| crystal | space group | case | observed | functional | result |
|---|---|---|---|---|---|
| ThP | Fm-3m, #225 | spin-orbit: if heavy | - | the bands' velocities (r2SCAN, with PBEsol's spin-orbit correction) | ħω_p (r2SCAN, incl. any SOC correction) 5.63 eV |
| Fe2CrW2N5 | R3m, #160 | - | - | DFT-r2SCAN | net magnetic moment μ 0.30 μ_B/atom |
| B2O3NH3 | P1, #1 | - | - | DFT-HSE06 | calculated bandgap 7.03 eV |
| LiCu2VSe4 | P-42m | - | - | DFT-r2SCAN | bulk modulus B_0 30 GPa |
| CaZr(BO3)2 | R-3, #148 | - | - | DFT-r2SCAN | net magnetic moment μ 0.00 μ_B/atom |
| MoRe3CN | P3m1, #156 | - | - | DFT-r2SCAN | bulk modulus B_0 399 GPa |
| LiYCd2Te4 | P-3m1 | (0001) surface | - | r2SCAN+rVV10 | VBM depth below vacuum 4.59 eV |
| monoclinic ZnAs2 | - | - | band gap 1.05 eV (a direct gap, at an unstated temperature, from exciton absorption spectra), band gap 0.98 eV (300 K, exciton line in transmission plus binding energy) | DFT-HSE06 | calculated E_g^dir 0.92 eV; calculated E_g (with SOC) 0.90 eV |